{"formula": "Li₂NbBiO₆", "sg": "R3", "xc": "PBEsol", "volume [Å³ per atom]": 12}
{"formula": "Mo₃ReS₄Se₄", "sg": "P3m1", "case": "4 GPa", "xc": "LDA", "theoretical band gap [eV]": 0.0}
{"formula": "cubic tungsten(VI) oxide", "lab value": "WO3 (P21/c): volume 13.22 Å³/atom (diffraction)", "xc": "PBE", "volume [Å³ per atom]": 14}
{"formula": "Mn₂Te₃", "sg": "R3̄c", "case": "+1.6% biaxial (0001) strain at constant perpendicular cell length", "xc": "r2SCAN", "net magnetic moment [μB per atom]": 0.0}
{"formula": "SrPbTi₂O₆", "sg": "Amm2", "xc": "MACE-MPA-0 (machine-learned potential)", "formation energy [eV per atom]": -2.9}
{"formula": "SiC", "sg": "P63/mmc", "lab value": "SiC (hexagonal, P63mc): band gap 3.0 eV (293 K)", "xc": "GFN1-xTB (tight binding)", "theoretical band gap [eV]": 1.7}
{"formula": "LiC", "sg": "Immm", "case": "+1% (010) biaxial strain", "xc": "PBEsol", "theoretical band gap [eV]": 3.2}
{"formula": "fcc niobium", "lab value": "Nb (Im-3m): volume 18.07 Å³/atom (diffraction)", "xc": "PBEsol", "volume [Å³ per atom]": 18}
{"formula": "Ga₅AlN₆", "sg": "P31m", "case": "+4.5% biaxial (0001) strain at constant perpendicular cell length", "xc": "LDA", "energy relative to the unstrained cell [meV/atom]": 66.46, "mean in-plane stress, positive in tension [GPa]": 19.16}
{"formula": "gamma-nickel", "lab value": "saturation moment per atom 0.6 μB (fcc)", "xc": "PBE", "net magnetic moment [μB per atom]": 0.7}
{"formula": "Si5CGe4", "sg": "R3m", "case": "+1% uniaxial strain along [0001]", "xc": "GFN1-xTB (tight binding)", "volume [Å³ per atom]": 21}
{"formula": "Ga₃AlNAs₃", "sg": "Cm", "xc": "PBE+D3(BJ)", "remark": "doubtful: it includes the strain energy of another functional's geometry", "formation energy [eV per atom]": -0.3}